BLYP run on AlAs(1 1 0) slab, 12.2 Å film finished: electron affinity (EA) = 3.90 eV; vs measured: AlAs (F-43m): electron affinity 3.5 eV (approximate value)
DFT-PBEsol run on 3C-SiC(1 1 0) slab, 6.2 Å film, hydrogen-capped finished: ionization potential = 5.14 eV
PBE+D3(BJ) run on ordered Ge₀.₇₅Sn₀.₂₅(101̄0) slab [P3̄m1], 7.2 Å film, hydrogen-capped finished: ionization potential = 4.50 eV
PBE0@PBE run on ordered In₀.₅Ga₀.₅N(0 1 0) slab [Cm], 5.0 Å film finished: calculated smallest valence-to-conduction band gap at the same k-point = 2.360 eV; vs measured: In0.5Ga0.5N (alloy, wurtzite, P63mc): band gap 1.75 eV (film, 295 K, optical absorption)
DFT (LDA) run on SiGe [Pmm2], (010) surface, 5.9 Å film, hydrogen-capped finished: electron affinity (EA) = 2.94 eV
MACE-MPA-0 (machine-learned potential) run on ordered TiSi₀.₅Ge₀.₅ [Pm], V_Si[0] defect (site 4 of 4), 32-atom cell, from the pure elements (remark: doubtful) finished: defect formation enthalpy ΔHf = 1.80 eV
DFT-PBE run on LiPdGa₂ [Fm3̄m] finished: V/N = 14.8 A^3/atom; vs measured: volume 13.87 Å³/atom (diffraction)
DFT-PBE run on AlN(101̄0) slab, 13.5 Å film finished: electron affinity (EA) = 2.92 eV; vs measured: AlN (P63mc): electron affinity 1.9 eV
DFT-PBE run on In₂PN [P4̄m2] finished: ΘD (elastic) = 309.5 K
DFT-r2SCAN run on AgCuIn₄ [I422] (remark: doubtful: it includes the strain energy of another functional's geometry) finished: formation energy from the elements = 0.00 eV per atom
DFT-r2SCAN run on CdSb [Pbca], (001) surface, 13.1 Å film finished: electron affinity (EA) = 3.95 eV
DFT (LDA) run on ZrTe₂ [P3̄m1], two-dimensional (2D) nanosheet, 2 layers finished: workfunction = 5.11 eV